Calculated properties

Al2PbO4 (space group Ama2) / HSE06 hybrid DFT / V/N 14 Å^3/atom; vs experiment: volume = 14.14 Å³/atom (diffraction)
V2CuC (space group P63/mmc) / r2SCAN meta-GGA / V/N 11 Å^3/atom
La5IrSe4 (space group I4/mmm) / r2SCAN+rVV10 / V/N 28 Å^3/atom
MnCaO3 (space group Pnma) / r2SCAN meta-GGA / V/N 10 Å^3/atom
SnZnN2 (space group P3m1) / HSE06 hybrid DFT / V/N 12 Å^3/atom
Pb2PtO4 (space group Pbam) / r2SCANh / V/N 16 Å^3/atom; vs experiment: volume = 16.30 Å³/atom (diffraction)
Cu3PTe2S2 (space group Pmn2_1) / r2SCAN meta-GGA / V/N 21 Å^3/atom
LiMgPtGe (space group F-43m) / DFT (PBEsol) / V/N 15 Å^3/atom
FeCuO3 (space group R-3) / r2SCAN+U / V/N 10 Å^3/atom
Zn4O3S (space group I-42m) / r2SCAN meta-GGA / V/N 13 Å^3/atom
Nb3InO9 (space group P2_1) / r2SCAN meta-GGA / V/N 12 Å^3/atom
TlPt2Sb3 (space group Pm) / r2SCAN meta-GGA / V/N 24 Å^3/atom
Sc5SbSe5 (space group C2/m) / r2SCAN meta-GGA / V/N 23 Å^3/atom
Rh2O3(II)-type Ga2O3 / r2SCAN meta-GGA / V/N 9 Å^3/atom; vs experiment: Ga2O3 (C2/m): volume = 10.44 Å³/atom (273 K, diffraction)
CuRh2 (space group P-3m1) / r2SCAN meta-GGA / V/N 13 Å^3/atom
NbScO4 (space group C2/m) / r2SCAN meta-GGA / V/N 14 Å^3/atom
V3Sr2O9 (space group Cc) / r2SCAN+U / V/N 13 Å^3/atom
HgP4 (space group P-3m1) / r2SCAN+D4 / V/N 22 Å^3/atom
SnAlMn (space group P4/nmm) / r2SCAN meta-GGA / V/N 18 Å^3/atom
VY3O6 (space group R-3) / r2SCAN+U / V/N 14 Å^3/atom
Cs2TeO4 (space group Pnma) / r2SCAN+rVV10 / V/N 23 Å^3/atom
CCl2F2 (space group Fdd2) / HSE06+D3 / V/N 21 Å^3/atom
Co2YGe2 (space group I4/mmm) / r2SCAN meta-GGA / V/N 16 Å^3/atom
VCa2O4 (space group I4/mmm) / r2SCAN meta-GGA / V/N 12 Å^3/atom
BeSO4·4H2O (space group I-4c2) / r2SCAN+rVV10 / V/N 9 Å^3/atom; vs experiment: volume = 9.49 Å³/atom (diffraction)
Cu5S4 (space group I-42m) / r2SCAN meta-GGA / V/N 16 Å^3/atom
Kurrol's salt (NaPO3) (space group P2_1/c) / r2SCAN meta-GGA / V/N 13 Å^3/atom; vs experiment: volume = 13.12 Å³/atom (diffraction)
Cu2Nd4O7 (space group C2/m) / r2SCAN+U+rVV10 / V/N 15 Å^3/atom
V4CrLi3O8 (space group C2/m) / r2SCAN+U / V/N 9 Å^3/atom
L12 Cu3Ag (space group Pm-3m) / r2SCAN meta-GGA / V/N 13 Å^3/atom
TaCu2TlS4 (space group Ama2) / r2SCAN+rVV10 / V/N 23 Å^3/atom; vs experiment: volume = 23.07 Å³/atom (diffraction)
GaZr6C4 (space group Cmcm) / r2SCAN meta-GGA / V/N 15 Å^3/atom